Simulation summary

- TiCoAs (titanium cobalt arsenide) (Pnma): PBE lattice constant a 6.228 Å, lattice constant b 3.708 Å, lattice constant c 7.061 Å
- W₄S₇Se (P3m1), -1% (0001) biaxial strain: PBE+D3(BJ) lattice constant a 3.137 Å, lattice constant c 24.51 Å, density 8.257 g/cm³, mean distance to the nearest neighbour 2.413 Å, shortest distance from W to its first shell of neighbours 2.397 Å, longest distance from W to its first shell of neighbours 2.520 Å
- ScGa₂AlO₆ (scandium gallium aluminum oxide) (R3), +2.4% axial strain in the [0001] direction: PBEsol lattice constant a 5.016 Å, lattice constant c 13.73 Å, density 5.117 g/cm³, mean distance to the nearest neighbour 1.928 Å, shortest distance from Sc to its first shell of neighbours 2.029 Å, longest distance from Sc to its first shell of neighbours 2.185 Å
- Ti3Ni3Ga2B (Amm2): PBEsol lattice constant a 2.983 Å, lattice constant b 11.49 Å, lattice constant c 6.613 Å, density 6.882 g/cm³, mean distance to the nearest neighbour 2.316 Å, shortest distance from Ga to its first shell of neighbours 2.430 Å
- ZrOs2 (P63/mmc), +1.2% biaxial strain in the (0001) plane: r2SCAN lattice constant a 5.262 Å, lattice constant c 8.481 Å, density 15.41 g/cm³, mean distance to the nearest neighbour 2.721 Å, shortest distance from Zr to its first shell of neighbours 3.054 Å, longest distance from Zr to its first shell of neighbours 3.240 Å [lab value: unstrained ZrOs2 (MgZn2 type (C14), P63/mmc): a = 5.189, c = 8.526 Å]
- LaYAl2O6 (P-3m1): PBE lattice constant a 3.611 Å, lattice constant c 11.40 Å, density 4.871 g/cm³, mean distance to the nearest neighbour 1.959 Å
- 3C-SiC (F-43m), at 2 GPa: PBE lattice constant a 4.366 Å, density 3.200 g/cm³, mean distance to the nearest neighbour 1.890 Å, shortest distance from Si to its first shell of neighbours 1.890 Å, longest distance from Si to its first shell of neighbours 1.890 Å, change in volume -0.921 % [lab value: SiC (3C, F-43m) at ambient pressure: a = 4.36 Å (298 K); SiC (cubic, F-43m) at ambient pressure: density 3.2 g/cm³ (298 K)]
- Li₃FeN₂ (lithium iron nitride) (Ibam), -2.4% axial strain in the [010] direction: PBEsol lattice constant a 4.761 Å, lattice constant b 9.173 Å, lattice constant c 4.622 Å, density 3.445 g/cm³, mean distance to the nearest neighbour 1.965 Å, shortest distance from N to its first shell of neighbours 1.882 Å [lab value: Li3FeN2 (Ibam): a = 4.872, b = 9.677, c = 4.792 Å (powder, X-ray diffraction, on the paper's own axes)]
- PbF2 (Fm-3m): PBE lattice constant a 6.001 Å, density 7.537 g/cm³, mean distance to the nearest neighbour 2.598 Å, shortest distance from F to its first shell of neighbours 2.598 Å, longest distance from F to its first shell of neighbours 2.598 Å [lab value: a = 5.93 Å (β, fluorite, 298 K), density 7.79 g/cm³ (fluorite, 300 K, X-ray density)]
- InGa₃Al₂N₆ (indium gallium aluminum nitride) (P3m1), -1% (112̄0) biaxial strain: PBEsol lattice constant a 3.192 Å, lattice constant c 15.58 Å, density 5.532 g/cm³, mean distance to the nearest neighbour 1.926 Å, shortest distance from In to its first shell of neighbours 2.058 Å, longest distance from In to its first shell of neighbours 2.159 Å
- Si₃C₂Ge (P3m1), at p = 15 GPa: PBEsol lattice constant a 2.960 Å, lattice constant c 18.75 Å, density 4.222 g/cm³, mean distance to the nearest neighbour 1.982 Å, shortest distance from Ge to its first shell of neighbours 2.376 Å, longest distance from Ge to its first shell of neighbours 2.960 Å
- MgCd₅Se₆ (magnesium cadmium selenide) (P3m1): PBEsol lattice constant a 4.295 Å, lattice constant c 20.96 Å, density 5.257 g/cm³, mean distance to the nearest neighbour 2.620 Å
- WTiMo₂Te₈ (tungsten titanium molybdenum telluride) (Pmm2), +0.75% axial strain in the [100] direction: rev-vdW-DF2 lattice constant a 3.596 Å, lattice constant b 13.77 Å, lattice constant c 6.207 Å, density 7.803 g/cm³, mean distance to the nearest neighbour 2.741 Å, shortest distance from Ti to its first shell of neighbours 2.748 Å
- HfWO₅ (hafnium tungsten oxide) (I4mm), at p = 2.5 GPa: PBE lattice constant a 5.308 Å, lattice constant c 9.539 Å, density 5.465 g/cm³, mean distance to the nearest neighbour 1.869 Å, shortest distance from O to its first shell of neighbours 1.819 Å, longest distance from O to its first shell of neighbours 2.010 Å
- Hf₂SnSiO₈ (I4̄m2): PBE lattice constant a 6.747 Å, lattice constant c 6.417 Å, density 7.183 g/cm³, mean distance to the nearest neighbour 1.852 Å, shortest distance from Si to its first shell of neighbours 1.659 Å, longest distance from Si to its first shell of neighbours 1.659 Å
- Ga₃PAs₂ (Cm), +1.2% axial strain in the [001] direction: PBE lattice constant a 14.82 Å, lattice constant b 3.986 Å, lattice constant c 9.659 Å, density 4.723 g/cm³, mean distance to the nearest neighbour 2.433 Å, shortest distance from Ga to its first shell of neighbours 2.396 Å
- AlB₇N₆P₂ (Cm): PBE+D3(BJ) lattice constant a 26.75 Å, lattice constant b 2.724 Å, lattice constant c 4.781 Å, density 2.382 g/cm³, mean distance to the nearest neighbour 1.534 Å, β of the conventional cell 95.62 °
- AlB₅N₆ (P6̄2m), +4.5% (0001) biaxial strain: PBE+D3(BJ) lattice constant a 4.732 Å, lattice constant c 6.351 Å, density 2.225 g/cm³, mean distance to the nearest neighbour 1.552 Å, shortest distance from B to its first shell of neighbours 1.474 Å, longest distance from B to its first shell of neighbours 1.592 Å
- HgCoO2 (Pna21): PBE+U lattice constant a 5.934 Å, lattice constant b 7.136 Å, lattice constant c 5.662 Å
- SnSiO₄ (R3̄m), at p = 8 GPa: PBE lattice constant a 5.404 Å, lattice constant c 29.55 Å, density 2.811 g/cm³, mean distance to the nearest neighbour 1.708 Å, mean distance from the Sn site to its 4 nearest neighbours 1.857 Å
- PtPd₂NiGe₄ (platinum palladium nickel germanide) (Pm): PBE lattice constant a 5.685 Å, lattice constant b 3.635 Å, lattice constant c 6.192 Å, density 9.825 g/cm³, mean distance to the nearest neighbour 2.470 Å, β of the conventional cell 90.04 °
- W₂SSeTe₂ (P3m1), at p = 0.5 GPa: r2SCAN+rVV10 lattice constant a 3.379 Å, lattice constant c 13.36 Å, density 9.225 g/cm³, mean distance to the nearest neighbour 2.564 Å, shortest distance from W to its first shell of neighbours 2.439 Å, longest distance from W to its first shell of neighbours 2.716 Å
- NbWC (niobium tungsten carbide) (P3m1), +0.5% axial strain in the [112̄0] direction: PBEsol lattice constant a 3.080 Å, lattice constant c 4.748 Å, density 12.26 g/cm³, mean distance to the nearest neighbour 2.131 Å, shortest distance from Nb to its first shell of neighbours 2.166 Å, longest distance from Nb to its first shell of neighbours 2.170 Å
- SnC (P63mc): r2SCAN lattice constant a 3.569 Å, lattice constant c 11.67 Å, density 6.746 g/cm³, mean distance to the nearest neighbour 2.185 Å
- GeTiCSn (Pmm2), +0.5% biaxial strain in the (001) plane: PBE lattice constant a 3.476 Å, lattice constant b 3.505 Å, lattice constant c 6.500 Å, density 5.268 g/cm³, mean distance to the nearest neighbour 2.226 Å, shortest distance from C to its first shell of neighbours 2.025 Å
- Ni-Au-Sn compound NiAuSn₈ (C222), +4.5% axial strain in the [001] direction: PBE lattice constant a 6.466 Å, lattice constant b 11.53 Å, lattice constant c 6.853 Å, density 7.837 g/cm³, mean distance to the nearest neighbour 2.779 Å, shortest distance from Au to its first shell of neighbours 2.962 Å
- PtNiGe₂ (platinum nickel germanide) (Pmc2₁), +1% axial strain in the [100] direction: PBE lattice constant a 3.634 Å, lattice constant b 6.041 Å, lattice constant c 5.592 Å, density 10.80 g/cm³, mean distance to the nearest neighbour 2.427 Å, shortest distance from Pt to its first shell of neighbours 2.470 Å
- CdMnZnS₃ (cadmium manganese zinc sulfide) (Imm2): PBEsol lattice constant a 3.869 Å, lattice constant b 3.886 Å, lattice constant c 16.82 Å, density 4.319 g/cm³, mean distance to the nearest neighbour 2.364 Å, shortest distance from Zn to its first shell of neighbours 2.330 Å
- Sn₃C₂Ge (P3m1), at p = 2 GPa: r2SCAN+rVV10 lattice constant a 3.559 Å, lattice constant c 21.22 Å, density 6.459 g/cm³, mean distance to the nearest neighbour 2.302 Å, shortest distance from C to its first shell of neighbours 2.170 Å, longest distance from C to its first shell of neighbours 2.186 Å
- Pb₂MnNiO₅ (lead manganese nickel oxide) (Ima2): PBE+U lattice constant a 16.10 Å, lattice constant b 5.652 Å, lattice constant c 5.660 Å
- Ge (Ia3̄), at p = 1 GPa: PBEsol lattice constant a 6.915 Å, density 5.835 g/cm³, mean distance to the nearest neighbour 2.452 Å, shortest distance from Ge to its first shell of neighbours 2.452 Å, longest distance from Ge to its first shell of neighbours 2.485 Å, change in volume -1.462 % [lab value: Ge (Ia-3) at ambient pressure: a = 6.932 Å; Ge (δ, cubic, Ia-3): density 5846 kg/m³ (metastable, decompressed from high pressure)]
- Ag-Zr compound AgZr₂ (Cmmm): PBE lattice constant a 4.343 Å, lattice constant b 13.28 Å, lattice constant c 4.370 Å, density 7.654 g/cm³, mean distance to the nearest neighbour 3.031 Å, shortest distance from Ag to another atom 2.985 Å